Simulation summary

[SevenNet-0 (machine-learned potential)] VO2 (#87), at 5 GPa (remark: doubtful: it relaxed to a cell whose proportions differ from the given one's by over 8%): cell volume per atom = 12.0 Å³ per atom; vs experiment: VO2 (P21/c) at ambient pressure: volume 9.84 Å³/atom (diffraction)
[DFT-PBE] Cu2TaNbS6 (#26), uniaxially strained by +0.8% along [010]: cell volume per atom = 20.4 Å³ per atom
[DFT-PBEsol] cubic SrTiO3: cell volume per atom = 11.9 Å³ per atom; vs experiment: volume 11.91 Å³/atom (diffraction)
[DFT-PBE] Na (#229), at 4 GPa (remark: doubtful): cell volume per atom = 27.8 Å³ per atom; vs experiment: Na (Im-3m) at ambient pressure: volume 39.49 Å³/atom (293 K, diffraction)